Simulation summary

PBE run on orthorhombic O6Pb2ScTa in Pmm2, Pmm2 site ordering, fraction of unlike pairs = 67% (remark: doubtful: it includes the strain energy of another functional's geometry) finished: formation energy = -2.3 eV atom⁻¹
SevenNet-0 (machine-learned potential) run on tetragonal BiGeS4Sb in I-4m2 finished: formation energy = -0.2 eV atom⁻¹
PET-OMat-S (machine-learned potential) run on hexagonal C2LaZn3 in P6/mmm finished: formation energy = 0.7 eV atom⁻¹
PBE run on Ti7C2N5 in C2/m, C2/m order with 48% unlike pairs finished: formation energy = -1.6 eV atom⁻¹
r2SCAN run on Mn2Zr Laves phase (remark: doubtful: it includes the strain energy of another functional's geometry) finished: formation energy = 0.0 eV atom⁻¹ [experimental value: formation enthalpy = -74.1 kJ/mol (powder, high-temperature direct synthesis calorimetry)]
r2SCAN run on cubic CaLaO6Ru2 in Fm-3m finished: formation energy = -2.1 eV atom⁻¹
PBE run on LaYSc2O6 in P4/mmm finished: formation energy = -3.2 eV atom⁻¹
PET-OMAD-S (machine-learned potential) run on cubic Al2PdZn in Fm-3m finished: formation energy = -0.3 eV atom⁻¹
LDA run on monoclinic Hf3N6Ti2W in C2/m (remark: doubtful: it includes the strain energy of another functional's geometry) finished: formation energy = -1.8 eV atom⁻¹
PBEsol run on NaLaSn2O6 in I-42m finished: formation energy = -2.2 eV atom⁻¹
PBE run on Pd4GeSi3 in Pm finished: formation energy = -0.5 eV atom⁻¹
SevenNet-l3i5 (machine-learned potential) run on Sb2Ga2P3Cl3 in Pmm2 finished: formation energy = -0.2 eV atom⁻¹
PET-OMat-S (machine-learned potential) run on monoclinic GePt4Si3 in Pm finished: formation energy = -0.6 eV atom⁻¹
LDA run on Ni2CuAg in F-43m finished: formation energy = 0.3 eV atom⁻¹
MACE-MPA-0 (machine-learned potential) run on trigonal MgSi2 in P-3m1 finished: formation energy = 0.1 eV atom⁻¹
r2SCAN+D3(BJ) run on orthorhombic Mo3S8V in Imm2 finished: formation energy = -1.1 eV atom⁻¹
RPBE run on TiTaWCo9 in P4mm (remark: doubtful: it includes the strain energy of another functional's geometry) finished: formation energy = -0.1 eV atom⁻¹
SevenNet-0 (machine-learned potential) run on tetragonal Ga2O6SiZn in P4/mmm finished: formation energy = -1.0 eV atom⁻¹
WC run on TiMo in Cmmm finished: formation energy = -0.1 eV atom⁻¹
LDA run on InScZnO4 in R3m finished: formation energy = -2.5 eV atom⁻¹
PBE run on Zn3SeTe2 in Cmc21 finished: formation energy = -0.5 eV atom⁻¹
MACE-MPA-0 (machine-learned potential) run on monoclinic N4NbTa2Zr in P2/m finished: formation energy = -1.1 eV atom⁻¹
PBEsol run on monoclinic MoNbO8Ti2 in Pm (remark: doubtful: it includes the strain energy of another functional's geometry) finished: formation energy = -2.7 eV atom⁻¹
LDA run on orthorhombic Al4O10SiSn in Amm2 finished: formation energy = -2.9 eV atom⁻¹